Compound & Symmetry & System & Theory & Remark & Result & experiment \\
\hline
Ca1 Mn4 O8 & R-3m & +0.5% biaxial strain parallel to (0001) & DFT (PBEsol) & - & density of states within about 0.4 eV of the Fermi energy 0.401 states/eV per atom; spin polarization near E$_F$ -97.99 %; maximum atom-resolved spin moment 2.126 Bohr magnetons; E$_{strained}$ − E$_{unstrained}$ 0.547 meV atom⁻¹; mean biaxial stress (tension positive) 1.581 GPa & - \\
Hg1 Mn1 O10 V3 & C2/m & - & PBE+U & - & E$_f$ -1.95 eV per atom & - \\
Li2 Nb1 O6 Ta1 & R3 & at a pressure of 2.5 GPa & PET-OMat-S (machine-learned potential) & - & volume per atom 11.2 Å3/atom & - \\
C15 Au$_2$Bi & - & - & DFT (PBE) & - & wavenumber of the lowest-lying optical phonon at the Brillouin zone centre (negative if imaginary) 15.70 cm-1 & - \\
Al1 B1 Sb2 & R3m & - & DFT (PBE) & - & ρ 4.820 g/cm³; average nearest-neighbor distance 2.410 Å; lattice parameter a 4.053 Å; unit-cell parameter c 20.44 Å; average distance from the B site to its 4 nearest neighbors 2.408 Å & - \\
tetragonal barium metatitanate & P4mm & +1.2% biaxial strain parallel to (110) & DFT (r2SCAN) & - & volume per atom 13.2 Å3/atom & unstrained BaTiO3 (P4mm): volume 12.86 Å³/atom (diffraction) \\
Hf1 Se4 Sn1 & P-3m1 & at a pressure of 6 GPa & hybrid DFT (HSE06) & doubtful: the k-points may have missed a band edge, or a crossing of bands & computed E$_{gap}$ 0.29 eV & - \\
Cu2 Pt1 & P-3m1 & - & DFT (PBE) & - & density of states within about 0.2 eV of the Fermi energy 0.362 states/eV per atom; mean Fermi velocity ⟨v$_F$⟩ 8.192 10⁵ m/s & - \\
LaScSi2O7 & C2 & - & DFT (PBEsol) & doubtful & harmonic mean of the directional hole effective masses 1.957 m0 & - \\
YTaO4 & I-4m2 & - & DFT (PBEsol) & doubtful: the cell is unstable against strain in DFT & elastic modulus C$_{11}$ 348.2 GPa; elastic modulus C$_{12}$ 95.83 GPa; elastic modulus C$_{13}$ 124.1 GPa; elastic modulus C$_{33}$ 201.2 GPa; elastic modulus C$_{44}$ -348.2 GPa & - \\
lead zirconate titanate 50/50 & Pmm2 & sheared by +4.5% between the [001] and [100] axes & DFT (PBE) & - & average nearest-neighbor distance 2.021 Å; minimum first-shell distance around Zr 1.964 Å; maximum distance from Zr to its first-shell neighbors 2.126 Å & - \\
CsCl-type PdMg & Pm-3m & - & EAM (force field) & - & volume per atom 18.0 Å3/atom & volume 15.78 Å³/atom (diffraction) \\
Hf2 O8 Ta1 W1 & Cmmm & -3% equibiaxial strain in (001), other strain components zero & DFT (LDA) & - & average nearest-neighbor distance 1.977 Å; minimum first-shell distance around Ta 1.948 Å; maximum distance from Ta to its first-shell neighbors 2.009 Å & - \\
Mo3 S8 Ti1 & P-6m2 & - & GFN1-xTB (tight binding) & doubtful: it relaxed to a cell whose proportions differ from the given one's by over 8% & elastic modulus C$_{33}$ 80.39 GPa; elastic modulus C$_{44}$ 4.85 GPa; isotropic Poisson ratio (VRH) 0.328 & - \\
ZrRu3C & Pm-3m & +4.5% shear strain between [001] and [110] & SCAN & - & density of states within about 0.2 eV of the Fermi energy 0.270 states/eV per atom; E$_{strained}$ − E$_{unstrained}$ 13.09 meV atom⁻¹; shear stress 6.910 GPa & - \\
Ge2 Pt1 Zr1 & Pmc2$_1$ & - & PET-OMat-S (machine-learned potential) & - & bulk modulus K 118 GPa & - \\